How well do first-principles methods describe U2Ir2In (P4/mbm)?

Lattice constant a. In the lab it is 7.596 Å (X-ray diffraction). Calculations give 7.599 Å with DFT (PBEsol).

Lattice constant c. Measurements give 3.582 Å (X-ray diffraction). Calculations give 3.457 Å with DFT (PBEsol).